Task: estimate the DFT-HSE06 result for Au3SnSb2 (space group Fmmm).
Answer: calculated band gap 0.0 eV

Task: estimate the DFT-HSE06 result for Pt₂AsTe (space group P-6m2).
Answer: lowest optical phonon at the zone centre (negative if imaginary) 39.67 cm⁻¹

Q: What does PET-OMAD-S (machine-learned potential) give for Ga₃AlP₂As₂ (space group Cmm2)?
A: The volume is 21 Å³/atom.

Task: estimate the MACE-MPA-0 (machine-learned potential) result for MgScRu (space group P-62m).
Answer: formation energy -0.2 eV/atom

Task: estimate the DFT-PBEsol result for KNa₂AuSe₂ (space group Pnnm).
Answer: density 4.628 g/cm³, mean distance to the nearest neighbour 2.748 Å, lattice constant a 7.740 Å, lattice constant b 7.758 Å, lattice constant c 5.259 Å and mean distance from the Se site to its 4 nearest neighbours 2.807 Å

Q: What does WC give for BAl₂P₂Sb (space group P3m1)?
A: The electron effective mass is 0.35 m_e.

Q: What does SevenNet-0 (machine-learned potential) give for Ca₂LaTaO₆ (space group R-3)?
A: The bulk modulus is 117 GPa.

Q: What does DFT-PBEsol give for MgZrIrIn (space group F-43m) (-1.5% uniaxial strain along [110])?
A: The energy relative to the unstrained cell is 1.639 meV/atom and the uniaxial stress, positive in tension is -1.955 GPa.

Task: estimate the DFT-PBEsol result for RhNiCd₂ (space group P4/mmm).
Answer: density of states within about 0.2 eV of the Fermi level 0.369 states/eV per atom, mean Fermi velocity 5.007 10⁵ m/s, shear modulus (Hill average) 55.83 GPa, Young's modulus (Hill average) 149.1 GPa, elastic constant C11 252.7 GPa and elastic constant C12 61.47 GPa

Task: estimate the DFT (LDA) result for AlB2-type zirconium diboride (+1% biaxial strain in the (10-10) plane).
Answer: volume 10 Å³/atom
Experimentally, unstrained ZrB2 (P6/mmm) has a volume of 10.18 Å³/atom (diffraction).

Q: What does DFT-PBEsol give for Sc₄AuGa₃ (space group P4/mmm)?
A: The bulk modulus is 92 GPa.

Task: estimate the HSEsol result for V₂MoAu (space group P4/mmm).
Answer: volume 14 Å³/atom

Q: What does PET-MAD-S 1.6+D3(BJ) (machine-learned potential) give for CaBeSi (space group F-43m) (remark: doubtful: the cell is unstable against strain in DFT)?
A: The elastic constant C11 is 123.1 GPa, the elastic constant C12 is 22.83 GPa and the elastic constant C44 is -6.95 GPa.

Q: What does DFT-HSE06 give for WRu₂Zn (space group Fm-3m)?
A: The density of states within about 0.2 eV of the Fermi level is 0.065 states/eV per atom.

Q: What does PET-OMat-S (machine-learned potential) give for Sc₂Ni₂GeSi (space group P-6m2)?
A: The bulk modulus is 118 GPa.

Task: estimate the MACE-MPA-0+D3(BJ) (machine-learned potential) result for YPSe₄ (space group P-1) (at 0.5 GPa) (remark: without LO-TO splitting).
Answer: highest zone-center phonon 428 cm-1

Q: What does MACE-MPA-0 (machine-learned potential) give for CaPdAlSi₂ (space group I-4m2) (remark: without LO-TO splitting)?
A: The highest zone-center phonon is 400 cm-1.

Q: What does rVV10 give for CoAsO₄ (space group C2/m) (-1.2% biaxial strain in the (100) plane)?
A: The volume is 11 Å³/atom.

Task: estimate the DFT-PBEsol result for CoHgC₄N₄Se₃S (space group P1).
Answer: formation energy 0.3 eV/atom

Q: What does PBEsol+DMFT give for WFe₂Ni (space group P4/mmm) (at 2.5 GPa)?
A: The largest lasting moment of a d shell in the paramagnet is 0.621 μB, the largest instantaneous moment of a d shell is 1.867 μB and the mass enhancement of the quasiparticles is 1.841.

Q: What does r²SCAN+SOC give for HgCaC₄N₄S₄ (space group I-4)?
A: The electron effective mass is 1.76 m_e.

Q: What does DFT-HSE06 give for D03 Fe₃Ga (space group Fm-3m)?
A: The calculated band gap is 0.0 eV.

Task: estimate the DFT-PBEsol result for RbSnInBr₄Cl₂ (space group C2) (-1.6% biaxial strain in the (001) plane).
Answer: mean electronic relative permittivity 3.411 and long-wavelength refractive index (mean over directions) 1.847

Q: What does DFT-PBEsol give for HfNi4 (space group I4/m) (on the lattice of TaNi4)?
A: The density of states within about 0.2 eV of the Fermi level is 1.029 states/eV per atom.